hexagonal MgMn$_{6}$Sn$_{6}$ (P6/mmm), -0.5% biaxial strain in the (0001) plane by DFT-PBEsol -> DOS near E$_{F}$ (about ±0.4 eV) 0.607 states/eV per atom, spin polarisation in the vicinity of the Fermi level -28.86 %, highest spin moment of any atom 2.284 Bohr magnetons, E$_{strained}$ − E$_{unstrained}$ 0.827 meV per atom, mean in-plane stress (negative in compression) -1.386 GPa; vs measured: unstrained MgMn6Sn6 (P6/mmm): ordered moment 2.32 μB (powder, for Mn, 2 K, neutron diffraction)
rhombohedral Li$_{8}$VO$_{6}$ (R$\bar{3}$), -2% biaxial strain in the (0001) plane by DFT-PBE (remark: doubtful) -> DOS near E$_{F}$ (about ±0.4 eV) 0.234 states/eV per atom, spin polarisation in the vicinity of the Fermi level 99.25 %
orthorhombic TaW$_{2}$MoS$_{8}$ (Pmm2), +2.4% uniaxial strain along [100] by optB86b-vdW -> DOS near E$_{F}$ (about ±0.4 eV) 0.220 states/eV per atom, E$_{strained}$ − E$_{unstrained}$ 6.475 meV per atom, applied uniaxial stress (σ > 0 for tension) 4.679 GPa
MnNi3 (P4/mmm) by DFT-PBEsol (remark: doubtful: the run may have ended in a false, metastable or unconverged electronic or spin state) -> DOS near E$_{F}$ (about ±0.4 eV) 1.852 states/eV per atom, highest spin moment of any atom 0.000 Bohr magnetons; vs measured: MnNi3 (alloy, Pm-3m): ordered moment 3.2 μB (for Mn, Neutron diffraction)
trigonal Ga$_{2}$SbB$_{3}$N$_{6}$ (P3m1) by PW91 -> DOS near E$_{F}$ (about ±0.4 eV) 0.141 states/eV per atom
monoclinic Cu$_{2}$SnS$_{3}$ (Cm), -1% uniaxial strain along [100] by DFT (LDA) -> DOS near E$_{F}$ (about ±0.4 eV) 0.358 states/eV per atom
Nb5Pt3Si8 (Pm) by DFT-r2SCAN -> DOS near E$_{F}$ (about ±0.4 eV) 0.415 states/eV per atom
cubic MnS$_{2}$ (Pa$\bar{3}$), -1.5% uniaxial strain along [111] by DFT-PBEsol -> DOS near E$_{F}$ (about ±0.4 eV) 0.636 states/eV per atom, spin polarisation in the vicinity of the Fermi level -94.46 %, highest spin moment of any atom 1.116 Bohr magnetons, E$_{strained}$ − E$_{unstrained}$ 2.064 meV per atom, applied uniaxial stress (σ > 0 for tension) -3.081 GPa; vs measured: unstrained MnS2 (pyrite, Pa-3): ordered moment 5 μB (for Mn)